r2SCAN+rVV10 run on trigonal Ag₂NaCsSe₂ (No. 164) finished: volume = 26.1 Å³/atom
r2SCAN meta-GGA run on triclinic AcNpO₆H₂ (No. 2) finished: volume = 13.8 Å³/atom
r2SCAN meta-GGA run on AgRuF5 (C2/c) finished: volume = 16.1 Å³/atom
r2SCAN meta-GGA run on BaCa2Ag4 (Immm) finished: volume = 28.1 Å³/atom
r2SCAN meta-GGA run on orthorhombic SnNi₅Ca (No. 62) finished: volume = 14.1 Å³/atom
r2SCAN meta-GGA run on YScInAl (P4mm) finished: volume = 22.8 Å³/atom
r2SCAN+rVV10 run on RbLaCdTe3 (Cmcm) finished: volume = 37.4 Å³/atom
r2SCAN+rVV10 run on orthorhombic HgAg₂SCl₂ (No. 36) finished: volume = 23.4 Å³/atom
r2SCAN meta-GGA run on MgTiPt2Bi2 (I-42d) finished: volume = 21.8 Å³/atom
r2SCAN+rVV10 run on monoclinic PuThRb₂Te₄ (No. 10) finished: volume = 38.7 Å³/atom
r2SCAN meta-GGA run on Sc3FeIn3Ge2 (P-62m) finished: volume = 19.6 Å³/atom
r2SCAN+rVV10 run on monoclinic BiAu₂CaSb (No. 11) finished: volume = 25.8 Å³/atom
r2SCAN+rVV10 run on Cs5Br4Cl (Immm) finished: volume = 45.9 Å³/atom
r2SCAN+rVV10 run on rhombohedral NpBe₂KBr₈ (No. 148) finished: volume = 29.3 Å³/atom
r2SCAN meta-GGA run on monoclinic HfPu₂Li₃Se₆ (No. 12) finished: volume = 23.3 Å³/atom
r2SCAN meta-GGA run on monoclinic Sr₂YTaO₆ (strontium yttrium tantalate) (No. 12) finished: volume = 14.1 Å³/atom; vs observed: Sr2YTaO6 (P21/c): volume = 14.04 Å³/atom (293 K, diffraction)